Computed values

[r²SCAN+rVV10 with HSE06 band edges] Li2HPO3·H2O (space group P21/c, monoclinic), N substituting for O (N_O), site 4e at 0.26 0.14 0.25, in equilibrium with the phases into which the crystal would decompose: energy of formation for net charge +1 with the electron chemical potential at the VBM = -2.44 eV, energy of formation for net charge -1 with the electron chemical potential at the VBM = 6.06 eV
[r²SCAN+rVV10] Al2Si4O10(O2) (space group P-1, triclinic), (0 0 1) slab, terminated by 2 O, with O beneath: cleavage energy per unit area = 16.2 meV Å⁻², mean in-plane tensile surface stress = -0.2 N/m
[HSE06] hexagonal GaN, F substituting for N adjacent to Fe substituting for Ga (F_N–Fe_Ga) (remark: shallow levels aren't counted): most positive stable charge state = 2 e, lowest charge at which the defect is stable = 1 e
[r2SCAN] FeSi2 (space group P4/mmm), (001) surface, ending in Si over Fe: work function Φ = 5.60 eV [expt.: FeSi2 (Cmce): work function 4.7 eV (film, ultraviolet photoelectron spectroscopy)]